Simulation summary

[SevenNet-l3i5 (machine-learned potential)] GaBAsSb (R3m) (remark: without LO-TO splitting): highest optical phonon frequency at Γ = 555 cm⁻¹
[PET-MAD-S 1.6 (machine-learned potential)] GeInGaS₄ (I4̄m2) (remark: without LO-TO splitting): highest optical phonon frequency at Γ = 329 cm⁻¹
[PET-OMat-S (machine-learned potential)] ordered Sn₀.₅Ge₀.₂₅Si₀.₂₅ (P4̄m2), under biaxial strain of -0.5% in the (001) plane (remark: without LO-TO splitting): highest optical phonon frequency at Γ = 324 cm⁻¹
[DFT (PBE)] cadmium thiochromite thiospinel, +1% biaxial (001) strain at constant perpendicular cell length (remark: without LO-TO splitting): highest optical phonon frequency at Γ = 357 cm⁻¹ [lab value: unstrained CdCr2S4 (cubic spinel, Fd-3m): highest zone-centre phonon 396 cm⁻¹ (single crystal, Raman scattering)]
[SevenNet-0 (machine-learned potential)] AlLuO3 (P3m1) (remark: without LO-TO splitting): highest optical phonon frequency at Γ = 779 cm⁻¹
[AM05] ordered CdSe₀.₅Te₀.₅ (R3m) (remark: without LO-TO splitting): highest optical phonon frequency at Γ = 180 cm⁻¹
[DFT-LDA] ordered Si₀.₅Ge₀.₅ (P6̄m2), under biaxial strain of +1.6% in the (101̄0) plane (remark: without LO-TO splitting): highest optical phonon frequency at Γ = 483 cm⁻¹ [lab value: Si0.5Ge0.5 (diamond-type random alloy, Fd-3m): highest zone-centre phonon 490 cm⁻¹ (film, 300 K, Raman scattering)]
[MACE-MPA-0 (machine-learned potential)] MoCr₃Si₄ (R3) (remark: without LO-TO splitting): highest optical phonon frequency at Γ = 418 cm⁻¹